- α-PbO2-type SnO$_2$, Cd$_{Sn}$, 1-in-8 replacement: HSE06 theoretical widest gap near the Fermi level 1.600 eV, theoretical gap between filled and empty levels 0.907 eV, net spin moment of the cell 2 μB, largest spin moment on one atom 0.345 μB; vs experimental value: SnO2 (Pbcn): band gap = 3.74 eV (film, optical transmission)
- Ta$_3$Mo$_5$ (100) surface (#107), 9.0 Å slab: r2SCAN surface energy 2.95 J/m2
- Ta$_2$TiC$_3$ (#47), Ti$_{Ta}^{0}$ (site 2 of 3), 48-atom host supercell: r2SCAN mean outward shift of the defect site's first shell of neighbours -0.011 Å, largest shift of a host atom 0.019 Å
- Zr$_5$AlSn$_2$ (#15), Zr$_{Sn}^{0}$, 32-atom host supercell: SG4 density of states within about 0.4 eV of the Fermi level 0.989 states/eV per atom
- 1T'-WTe2 (P21/m), sheet, 1 layer: r²SCAN+rVV10 theoretical band gap 0.00 eV; vs experimental value: WTe2 (1T', 6-layer polytype): band gap = 0.06 eV (quantum spin Hall monolayer on bilayer graphene/6H-SiC, ARPES)
- InGaS$_3$ (#169), Ru$_{In}$, 1-in-6 replacement: MACE-MPA-0 (machine-learned potential) substitution energy 1.78 eV
- MoPt2Si3 (Pmc21): r2SCAN density of states within about 0.4 eV of the Fermi level 0.197 states/eV per atom
- CaPtP (11$\bar{2}$0) surface (#194), 6.0 Å slab: rev-vdW-DF2 (remark: doubtful: it includes the strain energy of another functional's geometry) surface energy 1.40 J/m2
- Zr5Ga4 (P63/mcm), Hf substituting for Zr (14-fold site), 1 in 20: HSE06 substitution energy 0.20 eV
- RuCo$_2$NiAl$_4$ (#123), Vac$_{Ru}^{0}$, 32-atom host supercell: HSE06 density of states within about 0.4 eV of the Fermi level 0.332 states/eV per atom
- Nb$_3$Mo$_2$CrC$_2$N$_4$ (#8): HSE06 energy of formation -0.42 eV/atom
- Ga8TeSe3S4 (P1), Br substituting for Se (site 2 of 3), 1 in 6: r²SCAN+D4+SOC (remark: doubtful: it includes the strain energy of another functional's geometry) substitution energy 1.15 eV
- CaLaZn (110) surface (#107), 5.1 Å slab: r2SCAN surface energy 0.71 J/m2
- VMo (#227), Va$_{Mo}^{0}$, 32-atom host supercell: HSE06 density of states within about 0.4 eV of the Fermi level 0.770 states/eV per atom
- orthorhombic MgGeN$_2$ (#33), Ag$_{Mg}$, 1-in-8 replacement: mBEEF net spin moment of the cell 1 μB, largest spin moment on one atom 0.288 μB
- Pb$_5$SnS$_5$Te (#156), Sn$_{Pb}^{0}$ (site 5 of 5), 36-atom host supercell: rVV10 density of states within about 0.4 eV of the Fermi level 0.054 states/eV per atom